Simulation summary

## trigonal BaSi$_2$ (P$\bar{3}$m1)
r2SCAN meta-GGA results
formation enthalpy: -0.42 eV per atom
experimental value: BaSi2 (Pnma): formation enthalpy = -36.6 kcal/mol (298 K)

## ordered CsTe0.5Se0.5S2 (P1)
r2SCAN meta-GGA results
formation enthalpy: -0.64 eV per atom

## YLuLa$_6$O$_2$ (P4/mmm), 1 + 1 superlattice
r²SCAN+D3(BJ)-ATM results
formation enthalpy: -1.25 eV per atom

## HfZrNi$_2$Au$_2$Al$_2$ (P$\bar{3}$m1), 2 + 2 superlattice
DFT (PBEsol) results
formation enthalpy: -0.63 eV per atom

## ZrTiGe$_2$ (Pmma)
LAK results
remark: doubtful
formation enthalpy: -0.42 eV per atom

## spinel TiS$_2$
r2SCAN meta-GGA results
V/N: 19.7 Å^3/atom
experimental value: TiS2 (C2/m): volume = 39.12 Å³/atom (diffraction)

## CrFePt2 (Pmm2)
MACE-MPA-0 (machine-learned potential) results
remark: not the ground state
G$_H$: 74.14 GPa
aggregate Young's modulus Y (VRH): 195.7 GPa
highest phonon frequency at q = 0 for the cell used in the calculation: 214.3 cm^-1
ν$_H$: 0.320
isotropic aggregate V$_P$: 4.373 km/s
transverse elastic wave velocity in the polycrystal: 2.252 km/s

## MoWCr2Ni2 (Imm2), 1 + 1 superlattice
SCAN results
density of states within about 0.4 eV of the Fermi energy: 1.073 states/eV per atom

## Ag$_2$CuNiIn$_4$ (P$\bar{6}$m2), 1 + 1 superlattice
HSE12 results
remark: doubtful: the k-mesh, or the interpolation on it, may be too coarse
density of states within about 0.4 eV of the Fermi energy: 0.287 states/eV per atom

## AuSn$_2$ (Fm$\bar{3}$m)
HSE06 hybrid DFT results
density of states within about 0.4 eV of the Fermi energy: 0.420 states/eV per atom

## CaHfSb2 (R-3m)
PET-OMat-S (machine-learned potential) results
formation enthalpy: -0.71 eV per atom

## NiAuSn$_4$ (P4/mmm)
optB88-vdW results
density of states within about 0.4 eV of the Fermi energy: 0.461 states/eV per atom

## Mg$_4$RhNiAuAg (R3m), 1 + 1 superlattice
BLYP results
remark: doubtful: it includes the strain energy of another functional's geometry
formation enthalpy: -0.44 eV per atom

## BaSiGe (P2/c), 2 + 2 superlattice
r2SCAN meta-GGA results
V/N: 26.7 Å^3/atom

## ZrV$_2$C (Cmcm)
TM results
remark: doubtful: it includes the strain energy of another functional's geometry
formation enthalpy: -0.38 eV per atom

## SrNi$_2$Ge (R$\bar{3}$m)
r2SCAN meta-GGA results
a-axis length: 4.096 Å
c: 15.73 Å
crystal density: 6.051 g cm⁻³
average nearest-neighbor distance: 2.531 Å
average distance from Ni to its 6 nearest neighbors: 2.424 Å

## RbCuC2 (P4/mmm)
HSE06 hybrid DFT results
calculated VBM–CBM gap: 3.03 eV

## MoCoRhAl$_3$ (P4/mmm), 1 + 1 superlattice
r2SCAN meta-GGA results
V/N: 13.2 Å^3/atom

## 3R-NbSe$_2$
rev-vdW-DF2 results
density of states within about 0.4 eV of the Fermi energy: 0.739 states/eV per atom

## Cs$_2$Zn$_2$AsP (P$\bar{6}$m2), 1 + 1 superlattice
DFT (PBEsol) results
formation enthalpy: -0.40 eV per atom

## Ti4ZnGaN2 (P-6m2), 1 + 1 superlattice
DFT (PBEsol) results
formation enthalpy: -1.26 eV per atom

## TaNbCo8Cu2 (P-4m2), 2 + 2 superlattice
DFT (PBEsol) results
calculated VBM–CBM gap: 0.00 eV

## FePtMn$_2$Co$_2$Ni$_2$ (Amm2), 1 + 1 superlattice
TM results
net spin moment: 1.56 μB per atom

## Sr$_4$GeSi$_3$ (Pmm2)
WC results
density of states within about 0.4 eV of the Fermi energy: 0.399 states/eV per atom